Simulation summary

At the PBE level, AlBN$_{2}$ in P3m1 (under an applied pressure of 8 GPa) shows a computed bandgap energy of 4.13 eV.
At the MS2 level, fluorite-type cobalt disilicide in Fm$\bar{3}$m (strained +6.75% in shear between [110] and [001]) shows a computed bandgap energy of 0.00 eV.
At the r2SCAN+D3(BJ) level, SbSeI in Pnma (-0.5% uniaxial strain along [100]) shows a computed bandgap energy of 1.59 eV. When unstrained SbSeI (Pnma) is measured, the band gap is 1.66 eV.
According to r2SCAN, rock salt indium monotelluride ((001) biaxial strain, ε = -1%) has a computed bandgap energy of 0.00 eV. When unstrained InTe (I4/mcm) is measured, the band gap is 0.22 eV (polycrystal, optical absorption).
At the GW (G0W0@PBE) level, germanium monoxide in P4/nmm (under an applied pressure of 0.5 GPa) shows a computed bandgap energy of 1.25 eV.
At the GW (G0W0@PBE) level, MgHgS$_{2}$ in R3m ((0001) biaxial strain, ε = +3%) shows a computed bandgap energy of 1.32 eV.
According to GW (G0W0@PBE), tetragonal BTO in P4mm (+2% biaxial strain parallel to (001), zero out-of-plane strain) has a computed bandgap energy of 3.27 eV. Experimentally, BaTiO3 (P4mm) has a band gap of 3.3 eV (n-type).
At the PBE+D3(BJ) level, Hf2ZrS6 in R-3 (+2.25% biaxial strain in the (0001) plane, other dimensions held) shows a computed bandgap energy of 0.94 eV.
At the PW91 level, Cu$_{4}$SiCO$_{6}$ in C2 (under an applied pressure of 2 GPa) shows a computed bandgap energy of 1.49 eV.
At the HSE06@PBE level, NaLiAl$_{2}$O$_{4}$ in Pc (+2% biaxial strain parallel to (100), zero out-of-plane strain) shows a computed bandgap energy of 5.47 eV.
According to PBEsol, Hg6TeS2Se3 in C2 has a computed bandgap energy of 0.00 eV.
At the PBE+SOC level, Cs in Im-3m (-3% biaxial strain in the (111) plane) shows a computed bandgap energy of 0.00 eV. Experiment gives unstrained Cs (bcc, Im-3m) a band gap of 0 eV (a metal, no gap).
According to PBE0@PBE, CsGeI3 in P4/mbm (on the lattice of CsSnI3) has a computed bandgap energy of 2.15 eV. In experiments on CsGeI3 (phase not stated), the band gap is 1.6 eV (298 K, direct, p-type, approximate).
According to r2SCAN, CoNiSe2 in P-3m1 (at 2.5 GPa) has a computed bandgap energy of 0.00 eV.
At the PBE level, MgZnGeO4 in Imma (+1% uniaxial strain along [100]) shows a computed bandgap energy of 1.87 eV.
According to PBE, FeCoPdNi in Pmmm (under uniaxial strain of -3% in the [100] direction, other dimensions fixed) has a computed bandgap energy of 0.00 eV.
At the optB88-vdW level, SrIrCd$_{4}$ in Pmma shows a computed bandgap energy of 0.00 eV.
According to PBEsol, BiFeO3 in R3c (+1.5% biaxial strain in the (0001) plane, other dimensions held) (remark: not the ground state) has a computed bandgap energy of 0.00 eV.
According to PBE, BaCaTi2O6 in Fm-3m (on the lattice of BaSrTi2O6) has a computed bandgap energy of 1.80 eV.
At the HSE06@PBE level, a sheet of WAsBr (+1% biaxial strain in its plane) shows a computed bandgap energy of 1.38 eV.
According to HSE06@PBE, beta-beryllium oxide has a computed bandgap energy of 9.05 eV. In the lab, BeO (wurtzite, P63mc) shows a band gap of 10.6 eV.
At the LDA level, Sb$_{2}$S$_{2}$Te in I4/mmm shows a computed bandgap energy of 0.00 eV.
At the vdW-DF-C09 level, CaHg$_{3}$ in Pm$\bar{3}$m shows a computed bandgap energy of 0.00 eV. When CaHg3 (hP8 (Ni3Sn type), P63/mmc) is measured, the band gap is 0 eV (a metal, no gap).
At the PBE level, SrPbSn2O6 in I-42m (-1.5% uniaxial strain along [110]) shows a computed bandgap energy of 1.39 eV.
According to HSE06, SnSiO$_{4}$ in Pmn2$_{1}$ has a computed bandgap energy of 3.88 eV.
At the HSE06@PBE level, rhombohedral KNbO3 in R3m shows a computed bandgap energy of 4.00 eV.
At the GW (G0W0@PBE) level, indium vanadate in Cmmm shows a computed bandgap energy of 1.49 eV.
According to HSE06, a 2D form of tin monoxide has a computed bandgap energy of 3.98 eV.
At the HSE06 level, AlN in F-43m (-1.6% biaxial strain in the (001) plane) shows a computed bandgap energy of 4.46 eV. Experiment gives unstrained AlN (zincblende, F-43m) a band gap of 5.4 eV (298 K).
According to PBEsol, PbSnOCl$_{2}$ in Pmmn has a computed bandgap energy of 1.58 eV.
According to r2SCAN+D3(BJ), CuBiTe$_{2}$ in P$\bar{4}$m2 has a computed bandgap energy of 0.00 eV.
At the MS2 level, RbSn$_{2}$N$_{3}$O$_{12}$ in R$\bar{3}$ shows a computed bandgap energy of 3.16 eV.